Simulation summary

PET-OMat-S (machine-learned potential) gives YHfN2 in R-3m a second-order elastic constant C44 of 156.9 GPa, a Voigt-Reuss-Hill Poisson ratio ν_VRH of 0.210, an isotropic aggregate V_P of 6.454 km s⁻¹, a shear sound speed (polycrystalline) of 3.908 km s⁻¹ and an elastic Debye temperature θ_D of 547.8 K. B3PW91 predicts that Ca6SnPbNF in F-43m has a theoretical E_gap of 1.00 eV. hybrid DFT (HSE06) gives SnSi3Ge4 in P3m1 a lowest Γ-point phonon frequency excluding acoustic modes (imaginary reported as negative) of 49.65 cm-1. hybrid DFT (HSE06) gives Ba2SrAs2 in P-3m1 (-0.75% biaxial strain in the (0001) plane) a theoretical lowest direct bandgap of 1.295 eV, a strain energy per atom of 0.691 meV atom⁻¹ and an avg. in-plane stress (+ = tension) of -0.399 GPa. DFT (PBEsol) predicts that InZn in Pmmn has a cell volume per atom of 20.3 Å³/atom. SevenNet-l3i5 (machine-learned potential) gives BaSrAu2Sn in C2 a maximum phonon frequency at Γ (simulation cell) of 93.58 cm-1 and a formation energy referenced to the Immm phases of Ba2Au2Sn and Sr2Au2Sn of 8.481 meV atom⁻¹. DFT (r2SCAN) predicts that Au2ZnSnS4 in I-42m (constrained to the Ag2ZnSnS4 lattice) has a theoretical E_gap of 0.00 eV. DFT (PBEsol) predicts that LuRhF6 in R-3 has a static dielectric constant κ of 5.7. r2SCAN+rVV10 predicts that Y2Co2SiGe in Imma has a ΔH_f of -0.68 eV per atom. DFT (r2SCAN) predicts that KLaSn2O6 in C2/m (remark: doubtful) has a hole effective mass (harmonic mean over directions) of 4.852 m₀. PBEsol+SOC gives CuAg in Fd-3m (remark: doubtful) a near-Fermi-level density of states (DOS, window half-width ≈ 0.2 eV) of 0.317 states/eV per atom. hybrid DFT (HSE06) gives RuPdP in P4/nmm (constrained to the CoPdP lattice) a near-Fermi-level density of states (DOS, window half-width ≈ 0.2 eV) of 0.484 states/eV per atom. hybrid DFT (HSE06) gives Cu6GaGe in P-6m2 a near-Fermi-level density of states (DOS, window half-width ≈ 0.2 eV) of 0.250 states/eV per atom. DFT (r2SCAN) gives NaBrCl2 in P6_3/mmc a theoretical E_gap of 2.18 eV. DFT (r2SCAN) predicts that AlTaSe4 in P2/c has a lowest Γ-point phonon frequency excluding acoustic modes (imaginary reported as negative) of 18.93 cm-1. Measurements on AlRu (Pm-3m) find a band gap of 0 eV (metallic, no gap). PBEsol+DMFT predicts that B2 AlRu has a theoretical E_gap of 0.00 eV. DFT (r2SCAN) predicts that Co3NiFe4 in Im-3m has a ρ_calc of 8.331 g cm⁻³, a mean NN distance of 2.458 angstrom, an a of 5.677 angstrom and an avg. NN distance at the Fe site (8 neighbors) of 2.458 angstrom. DFT (r2SCAN) gives BeCdPo2 in Pmn2_1 an electron effective mass m* of 0.05 m₀. DFT (r2SCAN) predicts that Sr2Rh3Zn in R-3m (constrained to the La2Rh3Zn lattice) has an ab-plane electron-phonon resistivity at 300 K of 36.93 μΩ·cm, a phonon resistivity ρ_ph parallel to c at T = 300 K of 134.1 μΩ·cm, an e-ph coupling constant of 0.438 and an electronic mean free path at T = 300 K of 6.945 nm. DFT (PBEsol) predicts that ZrIrZnIn in F-43m (remark: without LO-TO splitting) has a highest Γ-point phonon frequency of 193 cm-1. rigid-ion Morse (force field) predicts that Sn3SiO8 in C2/m has a cell volume per atom of 11.0 Å³/atom. WC gives Zn2PCl2 in C2/m (on the lattice of Hg2PCl2) a theoretical E_gap of 1.79 eV. MS-B86bl gives NbCu3 in I4/mmm (remark: doubtful: it includes the strain energy of another functional's geometry) a ΔH_f of 0.07 eV per atom. DFT (PBEsol) predicts that Zn3SSeTe in Cm (+2.25% shear strain between [001] and [010]) (remark: doubtful) has a static dielectric constant κ of 10.6.